Calculated properties

With LDA, we obtain for TaPbS2 in P6_3/mmc, no. 194 a cell volume per atom of 20.8 Å^3/atom. With SCAN, we obtain for Zn3SSe2 in Imm2 (remark: doubtful: it includes the strain energy of another functional's geometry) an E_form of -0.83 eV atom⁻¹. With r2SCAN, we obtain for NaMgPO3 in C2/c, no. 15 (same cell size and shape as NaMgBO3) (remark: doubtful: the gap is so narrow that the bands may be crossed or inverted) a calculated smallest direct gap of 0.393 eV. With PET-OMAD-S+D3(BJ) (machine-learned potential), we obtain for SrHgPBr in Pmm2, no. 25 (+1% strain applied along the [001] axis) a lowest q = 0 optical phonon frequency ν_opt (minus sign if imaginary) of 54.20 cm⁻¹. Calculations on HfZr3Se8 in P-3m1 (+1.6% biaxial strain in the (0001) plane) with r2SCAN+rVV10 yield a cell volume per atom of 26.1 Å^3/atom. Calculations on Li4BaSe2I2 in P4/mmm, no. 123 with PBE+D3 yield a calculated bandgap of 1.37 eV. With PBEsol, we obtain for Mg2AsTe2 in P6_3/mmc, no. 194 (under 3 GPa) a cell length a of 3.875 angstrom, a unit cell dimension c of 17.87 angstrom, a mass per unit volume of 5.414 g cm⁻³, an average nearest-neighbor distance of 2.777 angstrom, a minimum distance from As to its nearest neighbors of 2.687 angstrom and a distance from arsenic to the furthest atom in its first coordination sphere of 2.687 angstrom. With rigid-ion Morse (force field), we obtain for ordered Sn0.25Si0.75O2 in R3m, no. 160 (under 1.5 GPa) a cell volume per atom of 19.4 Å^3/atom. With PBE, we obtain for HfTiSiGe in Pmm2, no. 25 (under 4 GPa) a cell length a of 3.775 angstrom, a unit-cell parameter b of 7.506 angstrom, a unit cell dimension c of 4.631 angstrom, a mass per unit volume of 8.277 g cm⁻³, an average nearest-neighbor distance of 2.631 angstrom and a minimum distance from Hf to its nearest neighbors of 2.729 angstrom. Calculations on GaAl3N4 in P-4m2 (at 10 GPa) with PBEsol (remark: without LO-TO splitting) yield a highest phonon wavenumber at q = 0 (without LO–TO splitting) of 854 cm⁻¹. With PBE+U, we obtain for Ba3V2Ge4O14 in C2, no. 5 a magnetization M of 0.00 μB/atom. With SevenNet-0 (machine-learned potential), we obtain for Hf4NbC5 in R-3m, no. 166 a bulk modulus K of 262 GPa. Calculations on Y2CoAlO6 in Pmm2, no. 25 (same cell size and shape as Bi2CoAlO6) with r2SCAN+rVV10 yield a magnetization M of 0.40 μB/atom. Calculations on Ga2Al2N2AsP in P2, no. 3 (biaxially strained by +1% in the (001) plane) with PBE yield a calculated bandgap of 0.00 eV. Calculations on ordered Sc0.5Ga0.5N in R-3m, no. 166 (same cell size and shape as ScAlN2) with PBEsol yield a calculated bandgap of 1.30 eV. With PBEsol, we obtain for ordered Mg0.4Zn0.6O in Imm2, no. 44 (biaxially strained by -1.5% in the (001) plane) an E(ε) − E(0) of 1.784 meV per atom and a ⟨σ∥⟩ (tension positive) of -1.561 GPa. With PET-OMAD-S (machine-learned potential), we obtain for AuAg9InSn in P4mm, no. 99 (+2% strain along [001], no Poisson relaxation) an E(ε) − E(0) of 2.748 meV per atom and a uniaxial stress (+ tensile, − compressive) of 2.458 GPa. Calculations on hafnium oxide in Pbcn, no. 60 with PBEsol yield a cell volume per atom of 12.1 Å^3/atom. In experiments on HfO2 (P21/c), the volume is 11.53 Å³/atom (diffraction). With PBEsol, we obtain for InAlN2 in P3m1 (remark: doubtful) an average ε∞ of 6.455 and a long-wavelength index of refraction (isotropic average) of 2.541. With PBE+D3(BJ), we obtain for InB2N3 in Cm, no. 8 a cell volume per atom of 10.7 Å^3/atom. Calculations on ordered In0.5Sc0.5N in P3m1, no. 156 with GW (G0W0@LDA) yield a calculated bandgap of 2.31 eV. Calculations on ordered Ta0.25Nb0.75 in Fm-3m, no. 225 with PET-OMat-S (machine-learned potential) yield a cell volume per atom of 18.3 Å^3/atom. Calculations on Sn3SSe2 in P-3m1, no. 164 (same cell size and shape as Pb3SSe2) with MACE-MPA-0 (machine-learned potential) yield a G_VRH of 19.33 GPa, a modulus of elasticity (Hill average) of 48.56 GPa, a C11 of 56.70 GPa, a C12 of 18.57 GPa, a C13 of 23.74 GPa and a C33 of 53.05 GPa. Calculations on ordered CdS0.1Se0.9 in Cm, no. 8 (under +3% shear between [010] and [100]) with r2SCAN yield a mh* (harmonic average over directions) of 0.263 m0.